PET-OMat-S (machine-learned potential) predicts that Li2Fe2PAs (space group P4mm) has an incompressibility of 67 GPa.
PBE+D3(BJ) gives a 2D slab of ZrCl (space group #166) (layer number N = 1) an avg. NN distance rNN of 2.631 Å, a vertical height h between the lowest and highest atoms of 5.873 Å and a length of lattice vector a of 3.404 Å.
HSE06@PBE gives HfGeO4(010) surface (space group #65) (10.0 Å thin film) a calculated E_gap of 2.54 eV.
PBEsol predicts that substitutional N on the O site (N_O) (site 9 of 10) in Ta2NbVO10 (space group #6) (10% N substitution) has a length of lattice vector a of 3.862 Å, a lattice parameter b of 3.792 Å, a unit-cell parameter c of 12.79 Å, an average distance from the impurity site to the 2 nearest atoms of 1.863 Å and a volume change per atom of 0.097 %.
rev-vdW-DF2 predicts that a 2D slab of VCrCl6 (space group #146) (layer number N = 1) has an enthalpy of formation of -1.28 eV atom⁻¹.
r²SCAN+D3(BJ) predicts that a 2D slab of ordered GaTe0.5Se0.5 (space group #160) (thickness of 3 layers) (remark: doubtful) has an electron affinity χ of 3.72 eV.
When CdSe (P63mc) is measured, the band gap is 1.7 eV (hexagonal). PBE gives wurtzite CdSe a calculated maximum bandgap in the neighbourhood of the Fermi energy of 0.534 eV and a calculated occupied-unoccupied gap of 0.534 eV.
HSE06@PBE gives monoclinic ZnWO4(010) surface (17.5 Å thin film) a calculated E_gap of 4.75 eV.
r2SCAN predicts that TiNiCd (space group #189) (remark: doubtful: it relaxed to a cell whose proportions differ from the given one's by over 8%) has a density of states within about 0.4 eV of the Fermi energy of 0.951 states/eV per atom.
When undoped AgAlS2 (I-42d) is measured, the band gap is 3.13 eV (single crystal, room-temperature gap). PBE+D3 gives As substituting for S in chalcopyrite AgAlS2 (space group I-42d) (1 in 16) a calculated maximum bandgap in the neighbourhood of the Fermi energy of 1.544 eV and a calculated occupied-unoccupied gap of 0.185 eV.
r2SCAN predicts that In3NPAs(11-20) surface (space group #156) (6.0 Å thin film) has an electron affinity χ of 4.45 eV.
PET-OMat-S+D3(BJ) (machine-learned potential) predicts that Cd4ZnHgSSe5 (space group P1) has a speed of sound (shear waves, polycrystal) of 1.626 km s⁻¹ and a Debye characteristic temperature from elastic data of 181.5 K.
rSCAN gives PbI2 (space group #64) a hole effective mass (harmonic mean over directions) of 0.816 m_0.
LDA predicts that a neutral missing Ga atom (VGa) (next to 3 La and 6 Mg) in Mg3La3TlGa2 (space group #143) (27-site supercell) (remark: doubtful) has a total magnetization of the cell of 0.000 μB and a maximum local spin moment of 0.000 μB.
Experimentally, bulk AlN (2H, P63mc) has a band gap of 6.2 eV (300 K). LDA predicts that the (0001) surface of layered hexagonal AlN (space group P63/mmc) (6.3 Å film) has a calculated E_gap of 3.19 eV.
PBE+D3 gives substitutional Bi on the Sn site (BiSn) in SnGe4Si (space group #1) (sublattice concentration 1/6) (remark: doubtful: it includes the strain energy of another functional's geometry) a substitution energy of 0.59 eV.